According to r²SCAN, LiMgPdSn (space group P-42m) has a cell volume per atom of 17 Å3/atom. Measurements on LiMgPdSn (F-43m) find a volume of 16.54 Å³/atom (diffraction).